First-principles data

Mg3Cd2HgS6 [P3m1] by r2SCAN (remark: without LO-TO splitting) -> top optical phonon 393 cm⁻¹
BiLa3Sc4O12 [P1], (001) plane strained biaxially by -1% by PBEsol (remark: without LO-TO splitting) -> top optical phonon 693 cm⁻¹
ordered Hg0.5Zn0.5S [Pna21], (001) plane strained biaxially by +1% by Stillinger-Weber (force field) (remark: without LO-TO splitting) -> top optical phonon 440 cm⁻¹
Ga2ZnO4 spinel by GFN1-xTB (tight binding) (remark: without LO-TO splitting) -> top optical phonon 508 cm⁻¹ [lab value: highest zone-centre phonon = 714 cm⁻¹ (Raman)]
AgSeO3 [P21/m], +4.5% biaxial strain in the (001) plane, other dimensions held by PBEsol (remark: without LO-TO splitting) -> top optical phonon 793 cm⁻¹
Gd2Si2O7 [C2/m] by PBEsol (remark: without LO-TO splitting) -> top optical phonon 1041 cm⁻¹
AsCu3 [Pm-3m], under 3 GPa pressure by PET-OMAD-S (machine-learned potential) (remark: without LO-TO splitting) -> top optical phonon 202 cm⁻¹
Fe2Ni2Al [R-3m] by PBEsol (remark: without LO-TO splitting) -> top optical phonon 353 cm⁻¹
ordered Ge0.7Si0.3 [R3m] by r2SCAN (remark: without LO-TO splitting) -> top optical phonon 473 cm⁻¹
Ni2CuTa4 [Cmmm] by r2SCAN (remark: without LO-TO splitting) -> top optical phonon 320 cm⁻¹
InB2N2P [I-4m2] by PBEsol (remark: without LO-TO splitting) -> top optical phonon 863 cm⁻¹
YAg2GaS4 [I-4], on the lattice of ScAg2GaS4 by MACE-MPA-0 (machine-learned potential) (remark: without LO-TO splitting) -> top optical phonon 332 cm⁻¹
TiGeTe [P4/nmm] by HSE06 (remark: without LO-TO splitting) -> top optical phonon 296 cm⁻¹
W2C [I4/mcm] by PBEsol (remark: without LO-TO splitting) -> top optical phonon 627 cm⁻¹
ordered In0.5Al0.5P0.25As0.75 [P-4m2], (110) plane strained biaxially by +2% by PET-MAD-S 1.6+D3(BJ) (machine-learned potential) (remark: without LO-TO splitting) -> top optical phonon 380 cm⁻¹
NiCuYP2 [I-4m2] by PET-OMat-S (machine-learned potential) (remark: without LO-TO splitting) -> top optical phonon 349 cm⁻¹